Calculated properties

- zincblende cadmium(II) sulfide (space group #216), -3.6% biaxial strain parallel to (001): revTPSS calculated direct gap Eg,dir 1.129 eV [measured: unstrained CdS (sphalerite, F-43m): band gap = 2.42 eV (298 K)]
- rhombohedral tetraaluminium tricarbide, uniaxial strain ε = +1.6% along [0001]: DFT (PBEsol) a-axis lattice constant 3.331 Å, unit-cell parameter c 25.38 Å, density 2.940 g/cm3, ⟨dNN⟩ 1.977 Å, shortest bond length from Al to its first coordination sphere 1.940 Å, first-shell Al bond distance (max.) 2.210 Å [measured: unstrained Al4C3 (R-3m): a = 3.338, c = 24.989 Å (X-ray diffraction); unstrained Al4C3 (hexagonal, R-3m): density = 2.95 g/cm³ (298 K)]
- hexagonal KCuP (space group #194): PBEsol+D3 ΔHf -0.22 eV atom⁻¹
- AlB2-type niobium diboride, uniaxial strain ε = +0.5% along [0001]: DFT (PBEsol) (remark: without LO-TO splitting) highest optical phonon frequency at Γ 820 1/cm
- rhombohedral thallium antimony ditelluride (space group #166): PET-OMAD-S (machine-learned potential) (remark: without LO-TO splitting) highest optical phonon frequency at Γ 136 1/cm
- hexagonal MoRu3 (space group #187): DFT (r2SCAN) volume 14.0 Å³/atom
- rhombohedral ordered Sc0.5Al0.5N (space group #160), uniaxial strain ε = +1.6% along [1-100]: DFT (PBEsol) Voigt-Reuss-Hill Poisson ratio ν_VRH 0.342, vL (polycrystal) 8.444 km s⁻¹, speed of sound (shear waves, polycrystal) 4.138 km s⁻¹, Debye temperature from elastic constants 597.5 K
- rocksalt hafnium(IV) carbide (space group #225), external pressure of 4 GPa: DFT (PBEsol) Voigt-Reuss-Hill Poisson ratio ν_VRH 0.202, vL (polycrystal) 6.409 km s⁻¹, speed of sound (shear waves, polycrystal) 3.915 km s⁻¹, Debye temperature from elastic constants 561.9 K [measured: HfC (Fm-3m) at ambient pressure: Poisson's ratio = 0.17 (298 K); HfC (NaCl type, Fm-3m) at ambient pressure: Debye temperature = 552 K (from elastic constants)]